trigonal In2CF2 in P-3m1, trigonal by r²SCAN+D3(BJ)-ATM → volume 13 Å^3/atom
beta-beryllium monoxide, ε_biax = +1.2% in the (100) plane by r2SCAN → volume 7 Å^3/atom [experimental value: unstrained BeO (P42/mnm): volume = 6.97 Å³/atom (diffraction)]
monoclinic ordered K0.5Rb0.5TlO in Cm, monoclinic, ε_biax = -0.8% in the (010) plane by PBEsol+D3 → volume 23 Å^3/atom
orthorhombic Mo2Pb3Sb in Fmm2, orthorhombic by r2SCAN → volume 22 Å^3/atom
trigonal SnSi2 in P3m1, trigonal, ε_biax = +3.6% in the (0001) plane by SevenNet-0 (machine-learned potential) → volume 26 Å^3/atom
zinc-blende magnesium selenide in F-43m, cubic by PET-MAD-S 1.6 (machine-learned potential) → volume 26 Å^3/atom
monoclinic KNa2PO3S in Cm, monoclinic, ε_biax = -0.5% in the (001) plane by PBEsol → volume 16 Å^3/atom
V2AlZn5 in C222 by PBEsol → volume 14 Å^3/atom
Hf3TaCN3 in P4/mmm by HISS → volume 11 Å^3/atom
orthorhombic ordered Hf0.5Ti0.5GeO4 in Cmm2, orthorhombic by PBEsol → volume 10 Å^3/atom
tetragonal MgAg2SnTe4 in I-4, tetragonal by HSE06 → volume 34 Å^3/atom
chalcopyrite CGSe by r²SCAN+D3(BJ)-ATM → volume 22 Å^3/atom [experimental value: volume = 21.76 Å³/atom (293 K, diffraction)]
tetragonal MoVAl6 in P4/mmm, tetragonal by PET-MAD-S 1.6 (machine-learned potential) → volume 15 Å^3/atom
orthorhombic Y2InSi in Amm2, orthorhombic by PET-OMAD-S (machine-learned potential) → volume 24 Å^3/atom
NbRu3Si2 in P4/mmm by PBEsol → volume 13 Å^3/atom
orthorhombic Nb5Cr in Cmmm, orthorhombic by OFR2 → volume 17 Å^3/atom
Mo2GaC MAX phase in P63/mmc, -1% biaxial strain in the (0001) plane by MACE-MPA-0 (machine-learned potential) → volume 13 Å^3/atom
Mg4Pt3AuGa2 in C2 by PET-OMAD-S (machine-learned potential) → volume 18 Å^3/atom
rhombohedral NiCu2In4 in R-3m, rhombohedral, ε_biax = +1% in the (0001) plane by PBEsol → volume 19 Å^3/atom
monoclinic Li2GeSeTe in P21/m, monoclinic by r2SCAN → volume 24 Å^3/atom
orthorhombic VNi5 in Cmmm, orthorhombic by HSE06 → volume 11 Å^3/atom
cubic TaCu2In in Fm-3m, cubic by OFR2 → volume 15 Å^3/atom
monoclinic Pt4Ni in C2/m, monoclinic by r2SCAN → volume 15 Å^3/atom
orthorhombic ordered Hg0.75Zn0.25Se0.5Te0.5 in Pmm2, orthorhombic by r2SCAN → volume 31 Å^3/atom
tetragonal Ti4Ru4C3N in I4mm, tetragonal by r2SCAN → volume 11 Å^3/atom
tetragonal Cs2SnCl2I2 in I4/mmm, tetragonal by r2SCAN → volume 43 Å^3/atom
cubic TaIrSi in F-43m, cubic by rSCAN → volume 17 Å^3/atom [experimental value: TaIrSi (Pnma): volume = 14.64 Å³/atom (diffraction)]
A15 triniobium germanide by HSE06 → volume 17 Å^3/atom [experimental value: volume = 17.25 Å³/atom (diffraction)]
scheelite-type lutetium vanadate, ε_biax = -0.5% in the (110) plane by PBEsol → volume 11 Å^3/atom [experimental value: unstrained LuVO4 (I41/amd): volume = 12.80 Å³/atom (298 K, diffraction)]
tetragonal In4N2PAs in I-4, tetragonal, ε_biax = -1.5% in the (001) plane by PET-OMAD-S (machine-learned potential) → volume 20 Å^3/atom
Zr4AuIn3 in P4/mmm by PBEsol → volume 21 Å^3/atom
Na2BaSiS4 in I-42m by PBEsol → volume 24 Å^3/atom